First-principles data

[HSE06@PBE] tetragonal ordered Cd₀.₅Zn₀.₅Se (P-4m2), (001) plane strained biaxially by +3%: computed direct gap Eg,dir = 1.624 eV; vs expt.: unstrained Cd0.5Zn0.5Se (alloy, F-43m): band gap = 2.1 eV (experimental value quoted from Adachi's 2009 compilation)
[GGA-PBEsol] ScAlN2 (P4/mmm), +1.6% biaxial strain in the (110) plane: reciprocal of the direction-averaged inverse hole effective mass = 0.267 mₑ, strain energy = 6.798 meV atom⁻¹, mean biaxial stress (tension positive) = 6.783 GPa
[PBEsol+D3(BJ)] monoclinic Sn₂CSiO₈ (C2), (100) plane strained biaxially by +2% (remark: doubtful): reciprocal of the direction-averaged inverse hole effective mass = 6.414 mₑ
[r²SCAN] In2PAs (P-4m2): V/N = 27.1 Å3/atom
[LDA] L10 NiFe (P4/mmm), +3% uniaxial strain along [001], other dimensions held: computed energy gap = 0.00 eV
[GGA-PBEsol] hexagonal ordered Si₀.₅Ge₀.₅ (P-6m2): computed energy gap = 0.26 eV; vs expt.: Si0.5Ge0.5 (alloy, amorphous): optical gap = 1.45 eV (film, hydrogenated a-Si,Ge:H, about 50 at.% Ge, glow discharge, Tauc plot)
[PBE+D3(BJ)] rhombohedral SnPbP₂ (R3m), +4.5% biaxial strain parallel to (0001), zero out-of-plane strain (remark: without LO-TO splitting): highest phonon wavenumber at q = 0 (without LO–TO splitting) = 351 cm-1
[AM05] tetragonal SnCs₂Br₄Cl₂ (I4/mmm) (remark: without LO-TO splitting): highest phonon wavenumber at q = 0 (without LO–TO splitting) = 277 cm-1